Cu2CdZnO4 (space group P4/mmm) by SevenNet-l3i5 (machine-learned potential) (remark: without LO-TO splitting) => highest zone-center phonon 562 cm-1
EuSn3 (space group Pm-3m) by SevenNet-l3i5 (machine-learned potential) (remark: not the ground state; without LO-TO splitting) => highest zone-center phonon 113 cm-1
L12 AuAg3 (space group Pm-3m) by MACE-MPA-0 (machine-learned potential) (remark: without LO-TO splitting) => highest zone-center phonon 144 cm-1
BaPbSn2O6 (space group Amm2), +0.5% isotropic strain within the (001) plane by PET-OMAD-S+D3(BJ) (machine-learned potential) (remark: without LO-TO splitting) => highest zone-center phonon 688 cm-1
fluorite-type CoSi2 (space group Fm-3m), +0.8% biaxial strain in the (001) plane by GFN1-xTB (tight binding) (remark: without LO-TO splitting) => highest zone-center phonon 334 cm-1
In3GaAs2Bi2 (space group R3m) by DFT (PBE) (remark: without LO-TO splitting) => highest zone-center phonon 193 cm-1
RbFeTe2 (space group C2/c) by PET-OMat-S (machine-learned potential) (remark: without LO-TO splitting) => highest zone-center phonon 242 cm-1
Ca2ZrTiO6 (space group Pmm2) by rigid-ion Morse (force field) (remark: doubtful: it relaxed to a cell whose proportions differ from the given one's by over 8%; without LO-TO splitting) => highest zone-center phonon 1041 cm-1
CuTaSe3 (space group Amm2) by PET-OMAD-S (machine-learned potential) (remark: without LO-TO splitting) => highest zone-center phonon 243 cm-1
CoPtNi2 (space group Pmmm) by EAM (force field) (remark: without LO-TO splitting) => highest zone-center phonon 294 cm-1
ZnSc2PbO6 (space group P-6m2) by SevenNet-l3i5 (machine-learned potential) (remark: without LO-TO splitting) => highest zone-center phonon 636 cm-1
W3Co8Al (space group R3m) by PET-OMat-S (machine-learned potential) (remark: without LO-TO splitting) => highest zone-center phonon 411 cm-1
RbLaS2 (space group R-3m) by WC (remark: without LO-TO splitting) => highest zone-center phonon 242 cm-1
CsCl-type CoFe, at a pressure of 12 GPa by DFT-LDA (remark: without LO-TO splitting) => highest zone-center phonon 258 cm-1
Sn4S2SeTe (space group Pm) by optB88-vdW (remark: without LO-TO splitting) => highest zone-center phonon 246 cm-1
vacancy-ordered double perovskite Cs2PtCl6 by DFT (PBEsol) (remark: without LO-TO splitting) => highest zone-center phonon 334 cm-1 [observed: highest zone-centre phonon 338.9 cm⁻¹ (low-temperature Raman)]
KLuS2 (space group R-3m), +1.5% isotropic strain within the (10-10) plane by DFT (PBEsol) (remark: without LO-TO splitting) => highest zone-center phonon 276 cm-1 [observed: unstrained KLuS2 (R-3m): highest zone-centre phonon 287 cm⁻¹ (single crystal, 300 K, Raman)]
TaRuRhCo (space group Pmmm) by PET-OMat-S (machine-learned potential) (remark: without LO-TO splitting) => highest zone-center phonon 221 cm-1
ordered InP0.5As0.5 (space group R3m) by DFT (PBE) (remark: without LO-TO splitting) => highest zone-center phonon 288 cm-1
Sc5YN6 (space group C2/m) by PET-MAD-S 1.6+D3(BJ) (machine-learned potential) (remark: without LO-TO splitting) => highest zone-center phonon 672 cm-1
Mg3PbF8 (space group Pm-3m) by DFT (PBE) (remark: without LO-TO splitting) => highest zone-center phonon 462 cm-1
CrBN2 (space group P-6m2) by rVV10 (remark: without LO-TO splitting) => highest zone-center phonon 1040 cm-1
Mg6S5Te (space group P3m1) by DFT (PBEsol) (remark: without LO-TO splitting) => highest zone-center phonon 401 cm-1
C11b WSi2 by r2SCAN meta-GGA (remark: without LO-TO splitting) => highest zone-center phonon 456 cm-1 [observed: WSi2 (I4/mmm): highest zone-centre phonon 450 cm⁻¹ (film, Raman scattering)]
rutile MnF2, +3.6% biaxial strain parallel to (001), zero out-of-plane strain by DFT (PBEsol) (remark: not the ground state; without LO-TO splitting) => highest zone-center phonon 408 cm-1 [observed: unstrained MnF2 (rutile, P42/mnm): highest zone-centre phonon 476 cm⁻¹ (single crystal, 298 K, B2g, highest Raman-active mode; infrared modes not listed, Raman scattering)]
nantokite (CuCl), +2% axial strain along [001] at fixed cross-section by PBE+D4 (remark: without LO-TO splitting) => highest zone-center phonon 152 cm-1 [observed: unstrained CuCl (F-43m): highest zone-centre phonon 173 cm⁻¹ (single crystal, 80 K, Raman)]
2H-CuAlO2 (space group P6_3/mmc), at a pressure of 12 GPa by DFT (PBEsol) (remark: without LO-TO splitting) => highest zone-center phonon 888 cm-1 [observed: CuAlO2 (delafossite, R-3m) at ambient pressure: highest zone-centre phonon 767 cm⁻¹ (powder, Raman spectroscopy)]
Ga3As2Sb (space group Imm2), -3% isotropic strain within the (100) plane by MACE-MPA-0+D3(BJ) (machine-learned potential) (remark: without LO-TO splitting) => highest zone-center phonon 273 cm-1
Fe6Co (space group C2/m) by PET-OMat-S (machine-learned potential) (remark: without LO-TO splitting) => highest zone-center phonon 300 cm-1
CdZn3S3Se (space group P3m1) by DFT (PBEsol) (remark: without LO-TO splitting) => highest zone-center phonon 337 cm-1
Pd2Mg3 (space group P-3m1) by PET-MAD-S 1.6 (machine-learned potential) (remark: without LO-TO splitting) => highest zone-center phonon 283 cm-1
SiGe3 (space group P-4m2), +2.4% biaxial strain in the (001) plane by DFT-LDA (remark: without LO-TO splitting) => highest zone-center phonon 390 cm-1